Simulation summary

With HSEsol+SOC, we obtain for a slab model of the (100) surface of HfGeTe (around 10 angstroms thick, outermost germanium swapped out for silicon) a work function of 4.6 eV. With DFT-PBEsol, we obtain for B substituting for C in LiScC2O6 (R-3) (1 in 8) a substitution energy of -0.4 eV. Experiment gives undoped SnNb2O6 (C2/c) an optical gap of 2.33 eV (roughly, with about 2.45 eV in most powders from a flux, at an unstated temperature, by diffuse reflectance). Calculations on vanadium on the Nb site in foordite tin niobate (1 of 8 replaced) with hybrid DFT (HSE06) yield a calculated widest gap near the Fermi level of 2.165 eV and a calculated gap between filled and empty levels of 2.165 eV. With DFT (r2SCAN), we obtain for RhCoZnSn (F-43m) (remark: doubtful: it includes the strain energy of another functional's geometry) an energy of formation of -0.2 eV per atom. With DFT-PBEsol, we obtain for the InGaAl3P5(11-20) surface (R3m) (slab thickness = 7.8 Å) a calculated smallest direct gap of 1.487 eV. Calculations on NbRuGe (P-6m2) with vdW-DF-cx (remark: doubtful: it includes the strain energy of another functional's geometry) yield an energy of formation of -0.4 eV per atom. With hybrid DFT (HSE06), we obtain for Ag2SnSe2Te (Cm) a calculated widest gap near the Fermi level of 0.757 eV and a calculated gap between filled and empty levels of 0.757 eV. With hybrid DFT (HSE06), we obtain for the Ta2Pd3(110) surface (I4/mmm) (slab thickness = 6.0 Å) (remark: doubtful: it includes the strain energy of another functional's geometry) a surface energy of 2.2 J/m².